DFT results

moganite (silica), +1% uniaxial strain along [001] | non-SCC DFTB (tight binding) | V/N: 13 A^3/atom; vs measured: unstrained SiO2 (C2/c): volume 12.67 Å³/atom (298 K, diffraction)
CdHgTe₂ (cadmium mercury telluride) (P-4m2) | DFT-PBEsol | V/N: 34 A^3/atom
zirconium titanate (P2/c) | rigid-ion Morse (force field) | V/N: 13 A^3/atom
Ba3Ti2SnO9 (Cmmm), at 5 GPa | DFT-PBE | V/N: 13 A^3/atom
A15 trimolybdenum silicide (Pm-3n) | PW91 | V/N: 15 A^3/atom; vs measured: volume 14.64 Å³/atom (diffraction)
AgLi2CuS2 (P-6m2) | DFT (LDA) | V/N: 15 A^3/atom
LuFeAl₂O₆ (lutetium iron aluminum oxide) (R32) | DFT-PBE (remark: not the ground state) | V/N: 10 A^3/atom
PbGeO3 (Cm), +1% uniaxial strain along [100] | DFT-PBE (remark: doubtful: it relaxed to a cell whose proportions differ from the given one's by over 8%) | V/N: 17 A^3/atom; vs measured: unstrained PbGeO3 (R-3): volume 17.08 Å³/atom (293 K, diffraction)
MgZn₅Se₃Te₃ (P3m1) | DFT-PBEsol | V/N: 26 A^3/atom
IrCuAs₂I₂ (P2₁/c), at 8 GPa | DFT (LDA) | V/N: 19 A^3/atom
Al₂Ga₂SbBi₃ (Pm) | MACE-MPA-0 (machine-learned potential) (remark: doubtful: it relaxed to a cell whose proportions differ from the given one's by over 8%) | V/N: 31 A^3/atom
MgTl₂N₂ (magnesium thallium nitride) (R-3m) | DFT-PBE | V/N: 16 A^3/atom
wurtzite cadmium selenide, at 2 GPa | bond-order (force field) | V/N: 27 A^3/atom; vs measured: CdSe (P63mc) at ambient pressure: volume 28.05 Å³/atom (diffraction)
Ga₃AlSb₂As₂ (Cm) | DFT-PBE | V/N: 27 A^3/atom
Sn₄SSe₃ (P4/mmm) | DFT-PBEsol | V/N: 25 A^3/atom
Fe₃Co₂Ni intermetallic (Cmmm) | DFT-PBEsol | V/N: 11 A^3/atom
D022 TiAl3 (I4/mmm) | DFT-PBE | V/N: 16 A^3/atom
ScInN₂ (scandium indium nitride) (P4/mmm), at 4.5 GPa | SevenNet-0 (machine-learned potential) | V/N: 12 A^3/atom
PtCuAl₄ intermetallic (Cmmm), at 9 GPa | PET-MAD-S 1.6 (machine-learned potential) | V/N: 16 A^3/atom
ScAg₂ intermetallic (I4/mmm), +1.5% uniaxial strain along [110] | WC | V/N: 18 A^3/atom
Ge₈Si₇C (Cm), at 4 GPa | MACE-MPA-0 (machine-learned potential) | V/N: 19 A^3/atom
MgZnO2 (R-3m), -1% uniaxial strain along [0001] | rigid-ion Morse (force field) | V/N: 9 A^3/atom
NaLaI₄ (sodium lanthanum iodide) (Pmc2₁) | DFT (LDA) | V/N: 37 A^3/atom
RuCo2Ni2Si10 (R-3m), +1% biaxial strain in the (0001) plane | SevenNet-l3i5 (machine-learned potential) | V/N: 14 A^3/atom
rocksalt magnesium oxide, +1% uniaxial strain along [111] | DFT-PBEsol | V/N: 9 A^3/atom; vs measured: unstrained MgO (Fm-3m): volume 9.33 Å³/atom (298 K, diffraction)
Pt2Mo-type VNi₂ (Immm) | MEAM (force field) (remark: doubtful: it relaxed to a cell whose proportions differ from the given one's by over 8%) | V/N: 12 A^3/atom; vs measured: volume 11.57 Å³/atom (diffraction)
ScNbFe4 (P-6m2), at 2.5 GPa | DFT-PBE | V/N: 13 A^3/atom
PbWO₅ (lead tungsten oxide) (I4mm) | CHGNet 0.3.0 (machine-learned potential) | V/N: 20 A^3/atom
copper (Fm-3m), at 8 GPa | PET-OMat-S (machine-learned potential) | V/N: 11 A^3/atom; vs measured: Cu (Fm-3m) at ambient pressure: volume 11.81 Å³/atom (diffraction)
LiBSe₂ (Cm), at 10 GPa | PET-OMat-S (machine-learned potential) | V/N: 16 A^3/atom
PtPdNi2Ge4 (Pm), -2.25% uniaxial strain along [010] | DFT-PBEsol | V/N: 15 A^3/atom
Ti₅CoSb₂ (titanium cobalt antimonide) (I4/mcm), -3% biaxial strain in the (100) plane | PET-OMAD-S (machine-learned potential) | V/N: 16 A^3/atom